First-principles data

NbAl (space group P-6m2); DFT (PBE); volume per atom 17.3 A^3/atom
TaMo7 (space group C2/m), at 16 GPa; r2SCAN meta-GGA; maximum distance from Ta to its first-shell neighbors 2.715 Å; volume change -5.243 %
NbTa3 (space group Cmmm, No. 65); LDA+SOC; theoretical Eg 0.00 eV
beta-tridymite O2Si, -0.8% biaxial strain in the (10-10) plane; PET-MAD-S 1.6 (machine-learned potential); E_strain 1.534 meV atom⁻¹; half-trace of the in-plane stress tensor (compression negative) -1.823 GPa
Cd5SSe4 (space group R3m, No. 160), +3% biaxial strain in the (001) plane; DFT (PBE); theoretical Eg^dir 0.524 eV
FeRuS4 (space group P2/m, No. 10), +0.5% biaxial strain in the (010) plane; DFT (PBEsol) (remark: doubtful); static k value 24.8
BiGaN2 (space group R-3m, No. 166); DFT (PBEsol); formation energy 0.41 eV per atom
As3In8P5 (space group Pm, No. 6); DFT (PBE); theoretical density 4.885 g/cc; mean nearest-neighbor separation 2.597 Å; unit-cell edge length a 7.390 Å; unit-cell parameter b 4.265 Å; lattice parameter c 14.00 Å; angle between the a and c axes of the conventional cell 90.01 deg
Co3Ir (space group Pm-3m, No. 221), on the lattice of TaCo3; AM05 (remark: doubtful); mean magnitude of the group velocity on the Fermi surface 2.749 10⁵ m/s
Mo2NaNiO8 (space group P2/c, No. 13); PBE+U; highest spin magnetic moment among all atomic sites 1.500 μB
wurtzite AlP (space group P63mc); DFT (PBE); volume per atom 20.9 A^3/atom
CoPtSi2 (space group P2_1, No. 4), +0.75% biaxial strain in the (010) plane; DFT (PBE); volume per atom 12.9 A^3/atom
Mg2O8Pt3 (space group P6_3mc, No. 186); DFT (PBEsol); θD from elastic constants 379.6 K
PtSi4Ti3 (space group Pm, No. 6), -2% uniaxial strain along [001]; DFT (PBEsol); unit-cell edge length a 4.953 Å; unit-cell parameter b 3.747 Å; lattice parameter c 6.203 Å; theoretical density 6.510 g/cc; mean nearest-neighbor separation 2.471 Å; shortest Ti nearest-neighbour distance 2.497 Å
AlCHfTa (space group P-6m2, No. 187); PET-OMAD-S (machine-learned potential); volume per atom 15.1 A^3/atom
CaO7Sr2Ti2 (space group I4mm, No. 107), -0.75% uniaxial strain along [001]; MACE-MPA-0 (machine-learned potential); E_strain 0.466 meV atom⁻¹; tension-positive uniaxial stress -1.547 GPa
YSc4N5 (space group Immm); AM05; theoretical Eg 0.00 eV
BaKNbO6Zr (space group F-43m, No. 216); DFT-LDA; CBM effective mass 0.46 m0
GaO4YZn (space group R3m, No. 160), +0.8% biaxial strain in the (10-10) plane; SevenNet-0 (machine-learned potential); E_strain 1.005 meV atom⁻¹; half-trace of the in-plane stress tensor (compression negative) 1.571 GPa
Fe2NiPt (space group Pmmm, No. 47), +1% biaxial strain in the (001) plane; DFT (PBEsol); maximum distance from Pt to its first-shell neighbors 2.641 Å; lattice strain Δd/d0 of the (001) planes -0.598 %
half-Heusler BiCuMg; DFT (PBE) (remark: doubtful); lowest Γ-point phonon frequency excluding acoustic modes (imaginary reported as negative) 134.4 cm-1
S3Sn2Te (space group C2, No. 5), at 1 GPa; PET-OMAD-S (machine-learned potential); volume per atom 27.8 A^3/atom
O2Ti (space group P3_121, No. 152), -1% uniaxial strain along [0001]; DFT (PBE) (remark: doubtful); orientationally averaged effective hole mass (harmonic average) 1.687 m0; vs observed: unstrained O2Ti (anatase, I41/amd): hole mass 0.8 m_e
Bi4BrO4P (space group C2/m, No. 12); r2SCAN meta-GGA (remark: doubtful: it includes the strain energy of another functional's geometry); formation energy -1.00 eV per atom
BiF4Li (space group R-3m, No. 166); PBE+D3; volume per atom 14.1 A^3/atom; vs observed: BiF4Li (I41/a): volume 13.25 Å³/atom (diffraction)
SnS, sheet; r2SCAN meta-GGA; IP 4.76 eV
CSiTi2 (space group R-3m, No. 166), -0.75% biaxial strain in the (10-10) plane; MACE-MPA-0 (machine-learned potential); volume per atom 13.0 A^3/atom
FeSi-type RuSi (space group P213); GW (G₀W₀@PBE) (remark: doubtful: the step to a band edge, which was taken from another method's bands, may not hold here); theoretical Eg 0.35 eV; vs observed: band gap 0.31 eV (activated resistivity)
AuCl2Na (space group P4/mmm, No. 123); r2SCAN meta-GGA; volume per atom 21.4 A^3/atom
Al3As7Ga4 (space group R3m, No. 160); GFN1-xTB (tight binding); lowest Γ-point phonon frequency excluding acoustic modes (imaginary reported as negative) 28.48 cm-1
Mo2ReS8V (space group P-6m2, No. 187), +1% biaxial strain in the (0001) plane; PBE+D3(BJ); volume per atom 17.3 A^3/atom
InGaAlP3 (space group P3m1); DFT (PBEsol); volume per atom 21.9 A^3/atom